## orthorhombic CrRh2 (space group Cmcm, No. 63)
PBEsol results
calculated band gap: 0.0 eV

## tetragonal RuPdGa2 (space group P4/mmm, No. 123)
PET-MAD-S 1.6 (machine-learned potential) results
E_form: -0.5 eV per atom

## BaMgCu (space group P4/nmm)
WC results
remark: doubtful: it relaxed to a cell whose proportions differ from the given one's by over 8%
density of states within about 0.4 eV of the Fermi energy: 0.711 states/eV per atom

## tetragonal MnCo2Al (space group P4/mmm, No. 123), silicon substitutional on aluminum (Si_Al), 1 of 8 replaced
PBEsol results
lattice constant a: 3.947 Å
unit cell dimension c: 2.845 Å
average distance from the dopant site to its 8 nearest neighbors: 2.387 Å
volume change per atom: -0.428 %

## Ba2VN3 (space group Cmcm), neutral Ba vacancy, 36-atom cell
DD-RSH-CAM results
remark: doubtful
calculated largest spacing between adjacent energy levels near the Fermi level: 1.146 eV
calculated HOMO-LUMO energy gap ΔE_HL: 1.146 eV

## tetragonal Sr2MgAu4Ge3 (space group P-4m2, No. 115), neutral antisite magnesium on the gold sublattice (Mg_Au) (site 3 of 3), 30-atom supercell
HSE06 results
density of states within about 0.4 eV of the Fermi energy: 0.344 states/eV per atom

## monoclinic Mg11ZnSc (space group C2/m, No. 12)
r²SCAN results
lattice constant a: 5.710 Å
lattice constant b: 14.25 Å
unit cell dimension c: 7.558 Å

## AuAs2F12 (space group P-1)
r²SCAN+D3(BJ) results
density of states within about 0.4 eV of the Fermi energy: 0.180 states/eV per atom

## monoclinic InGa6P2As5 (space group Cm, No. 8), neutral antisite arsenic on the gallium sublattice (As_Ga) (site 1 of 6), relative to the pure elements, supercell of 28 atoms
PET-OMAD-S (machine-learned potential) results
formation energy: 1.9 eV

## tetragonal EuRu2P2 (space group I4/mmm, No. 139), copper substitutional on ruthenium (Cu_Ru), 1 of 10 replaced
PBEsol results
density of states within about 0.4 eV of the Fermi energy: 1.288 states/eV per atom
spin polarization near the Fermi level: 64.51 %
total magnetization of the cell: 33.53 Bohr magnetons
maximum atom-resolved spin moment: 6.651 Bohr magnetons

## alpha-tungsten, rhenium substitutional (Re_W), 1 of 32 replaced
r²SCAN results
density of states within about 0.4 eV of the Fermi energy: 0.506 states/eV per atom

## triclinic In3AlAs2Sb2 (space group P1, No. 1), neutral antimony-site vacancy (V_Sb) (next to 1 Al and 3 In), 32-atom supercell
r²SCAN results
total magnetization of the cell: 1 Bohr magnetons
maximum atom-resolved spin moment: 0.176 Bohr magnetons

## orthorhombic SiSO (space group I212121, No. 24)
HSE06 results
G_Hill: 28.18 GPa
Hill Young's modulus E_H: 65.51 GPa
ν (Hill average): 0.163
longitudinal acoustic velocity (polycrystalline average): 5.578 km/s
shear sound speed (polycrystalline): 3.541 km/s
Debye temperature derived from elastic moduli: 436.4 K

## monoclinic Mg3Lu2ScN3O3 (space group C2/m, No. 12)
HLE16 results
calculated band gap: 1.6 eV

## orthorhombic NiCu3 (001) surface (space group Pmmn, No. 59), 8.6 Å thick film
r²SCAN+rVV10 results
surface energy γ: 2.0 J/m²

## monoclinic CdSiPAs (space group Cc, No. 9)
SevenNet-l3i5 (machine-learned potential) results
cell volume per atom: 23 Å³ per atom

## In3Al5P8 (space group R3m), Ni substituting for Al (site 4 of 5), 1 in 20
PBEsol results
remark: doubtful: the moment doesn't fit the electron count, so bands are partly filled on this k-mesh
total magnetization of the cell: 0.792 Bohr magnetons
maximum atom-resolved spin moment: 0.322 Bohr magnetons

## hexagonal HfPdZn4 (space group P6/mmm, No. 191)
HSE06 results
density of states within about 0.4 eV of the Fermi energy: 0.248 states/eV per atom

## tetragonal Ca5Mg (110) surface (space group P4/mmm, No. 123), 8.4 Å thick film
SevenNet-l3i5 (machine-learned potential) results
surface energy γ: 0.3 J/m²

## tetragonal YScCu (space group P4/nmm, No. 129)
r²SCAN+SOC results
density of states within about 0.4 eV of the Fermi energy: 1.076 states/eV per atom

## YB6 (space group Pm-3m), V substituting for Y, 1 in 8
r²SCAN results
density of states within about 0.4 eV of the Fermi energy: 0.116 states/eV per atom
spin polarization near the Fermi level: -3.74 %
total magnetization of the cell: 3.213 Bohr magnetons
maximum atom-resolved spin moment: 2.560 Bohr magnetons

## W2O3 (space group R-3c)
HSE06 results
calculated band gap: 0.0 eV

## rhombohedral ScHfP2 (10-10) surface (space group R-3m, No. 166), 5.3 Å thick film
MS0 results
work function φ: 4.2 eV

## monoclinic W3MoS3Se5 (space group Pm, No. 6)
r²SCAN+D3(BJ) results
lattice constant a: 5.620 Å
lattice constant b: 3.249 Å
unit cell dimension c: 12.90 Å

## SrLa2P2N6 (space group P-1), neutral La vacancy, 33-atom cell, from the pure elements
vdW-DF-C09 results
remark: doubtful: it includes the strain energy of another functional's geometry
formation energy: 6.9 eV

## Ta3MoSi2C6 (space group P3m1), neutral C vacancy (site 2 of 6), 48-atom cell
PBEsol results
density of states within about 0.4 eV of the Fermi energy: 0.419 states/eV per atom

## tetragonal LaScP (space group I4/mmm, No. 139)
rev-vdW-DF2 results
calculated band gap: 0.0 eV

## Ba5Mg4In4 (space group C2/m), (101) surface, 4.7 Å film
r²SCAN results
avg. NN distance r_NN: 3.086 Å
distance between the top and bottom atomic planes of the slab: 3.775 Å
minimum nearest-neighbour distance: 2.843 Å

## orthorhombic TaW6Mo (space group Cmmm, No. 65), chromium substitutional on molybdenum (Cr_Mo), 1 of 4 replaced
PBEsol results
density of states within about 0.4 eV of the Fermi energy: 0.432 states/eV per atom

## rhombohedral Hf2GaN (11-20) surface (space group R-3m, No. 166), 4.8 Å thick film
PET-MAD-S 1.6 (machine-learned potential) results
surface energy γ: 2.1 J/m²

## orthorhombic sodium hydrogen difluoride (space group Pnnm, No. 58)
HSE06 results
cell volume per atom: 11 Å³ per atom
lab value: NaHF2 (R-3m): volume 11.98 Å³/atom (diffraction)

## monoclinic Ba2Zr3O8 (110) surface (space group C2/m, No. 12), 5.7 Å thick film
SG4 results
electron affinity: 1.4 eV